Computed values

1. InGa2N3 (space group R3), +1.6% strain along the [0001] axis, no transverse cell relaxation: r²SCAN average nearest-neighbor distance 1.990 Å, minimum first-shell distance around Ga 1.931 Å, longest Ga bond length in the first coordination shell 2.054 Å
2. wurtzite AlN (space group P63mc), +1.5% shear strain between [0001] and [1-100]: r²SCAN computed minimum direct band gap 4.657 eV [lab value: unstrained AlN (2H, P63mc): band gap = 6.2 eV (300 K)]
3. ordered SbTe0.5Se0.5 (space group P3m1): rev-vdW-DF2 volume 30.0 Å³ per atom
4. Cu2NI (space group C2): PBE+D3 density of states N(E) averaged over approximately E_F ± 0.2 eV 0.725 states/eV per atom, Fermi velocity averaged over the Fermi surface 3.231 10⁵ m/s
5. zinc-blende GaN, +3% (110) biaxial strain, out-of-plane dimension fixed: r2SCAN+D4 average electron effective mass 0.15 mₑ [lab value: unstrained GaN (zincblende, F-43m): electron mass = 0.15 m_e (band edge)]
6. VCrAs2Cl2 (space group P-6m2), +0.5% strain applied along the [11-20] axis: rev-vdW-DF2 spin polarization near E_F 27.22 %, tension-positive uniaxial stress 0.521 GPa
7. ordered Ga0.75Al0.25As (space group Cm), +1% (001) biaxial strain: MACE-MPA-0 (machine-learned potential) strain energy per atom 1.581 meV/atom, average in-plane normal stress (+ tensile, − compressive) 1.057 GPa
8. NbZr3C4 (space group R-3m), +2% (0001) biaxial strain: PBEsol density of states N(E) averaged over approximately E_F ± 0.2 eV 0.277 states/eV per atom, strain energy per atom 15.47 meV/atom, average in-plane normal stress (+ tensile, − compressive) 9.976 GPa
9. wurtzite ZnO (space group P6_3mc), +1% strain applied along the [0001] axis: PBE (remark: doubtful) static dielectric constant 11.2 [lab value: unstrained ZnO (wurtzite, P63mc): static permittivity = 8.5 (averaged)]
10. Ag2MnLa (space group P4/mmm): PBEsol net magnetic moment μ 1.05 μ_B/atom
11. B2 RuTi: BLYP (remark: without LO-TO splitting) highest-frequency Γ mode without LO–TO splitting 186 cm-1
12. TiSiO4 (space group F-43m): LDA computed electronic band gap 4.20 eV
13. Nb3Ti2N5 (space group C2/m), +2% strain applied along the [100] axis: PBEsol computed electronic band gap 0.00 eV
14. K2ClBr (space group Cm): r²SCAN mass per unit volume 2.397 g/cm^3, average nearest-neighbor distance 3.190 Å, lattice parameter along the a axis 15.80 Å, b-axis lattice constant 9.121 Å, c-axis length 7.895 Å, conventional-cell β 109.5 degrees
15. ordered ZnS0.625Se0.375 (space group P3m1), +2% (0001) biaxial strain: PBEsol volume 21.0 Å³ per atom
16. ordered NbW0.5Mo0.5 (space group Pmm2), 8 GPa: PBE density of states N(E) averaged over approximately E_F ± 0.2 eV 0.586 states/eV per atom
17. ordered In1.5Al0.5O3 (space group R3): PBEsol hole effective mass m_h* harmonically averaged over directions 3.032 mₑ, G_H 75.65 GPa, Young's modulus (Voigt–Reuss–Hill average) 198.1 GPa, c11 313.0 GPa, c12 151.5 GPa
18. PtNiSi (space group F-43m), at 2.5 GPa: PBEsol density of states N(E) averaged over approximately E_F ± 0.2 eV 0.587 states/eV per atom, Fermi velocity averaged over the Fermi surface 6.844 10⁵ m/s
19. C40 CrSi2: WC formation energy from the elements -0.42 eV per atom [lab value: formation enthalpy = -23.1 kcal/mol (298 K)]
20. GeZr3C3Sn (space group P3m1), 6 GPa: PBEsol mass per unit volume 6.098 g/cm^3, average nearest-neighbor distance 2.235 Å, mean first-shell distance at the Zr site 2.208 Å
21. wurtzite CdS (space group P6_3mc), -0.8% (0001) biaxial strain: PET-MAD-S 1.6+D3(BJ) (machine-learned potential) volume 24.8 Å³ per atom [lab value: unstrained CdS (P63mc): volume = 25.12 Å³/atom (diffraction)]
22. AlMnBi2O6 (space group Amm2): PBEsol volume 11.7 Å³ per atom
23. PbTaSe2 (space group P-6m2): LDA density of states N(E) averaged over approximately E_F ± 0.2 eV 0.420 states/eV per atom, Fermi velocity averaged over the Fermi surface 5.042 10⁵ m/s
24. SnIn4Ag2 (space group I4mm): PBEsol formation energy from the elements 0.01 eV per atom
25. VOF (space group P2_1/c), +1% strain applied along the [001] axis: PBEsol longest O bond length in the first coordination shell 2.043 Å, ⟨ε_⊥⟩ -0.323 %
26. Li2NaF3 (space group P2_1/m): PBEsol volume 9.7 Å³ per atom
27. W3GeSi5 (space group Imm2), -0.8% (001) biaxial strain: PBE lattice parameter along the a axis 3.223 Å, b-axis lattice constant 9.680 Å, c-axis length 7.955 Å, mass per unit volume 10.23 g/cm^3, average nearest-neighbor distance 2.603 Å, minimum first-shell distance around Ge 2.662 Å
28. ordered Ba0.5Sr0.5Zr0.5Ti0.5O3 (space group Pmm2): PBEsol lattice parameter along the a axis 4.061 Å, b-axis lattice constant 5.710 Å, c-axis length 5.719 Å, mass per unit volume 5.760 g/cm^3, average nearest-neighbor distance 2.143 Å, minimum first-shell distance around O 1.935 Å
29. SCl6 (space group Im-3m): r2SCAN+rVV10 density of states N(E) averaged over approximately E_F ± 0.2 eV 0.777 states/eV per atom
30. SnO, ultrathin sheet, biaxial strain ε_∥ = -2%: PBEsol (remark: without LO-TO splitting) highest-frequency Γ mode without LO–TO splitting 545 cm-1
31. LiVSe2 (space group R-3m), at 6 GPa: HSE06 maximum atom-resolved spin moment 1.798 μ_B
32. ordered Sn0.5Ge0.5STe (space group Pm): PBE+D3(BJ) density of states N(E) averaged over approximately E_F ± 0.2 eV 0.372 states/eV per atom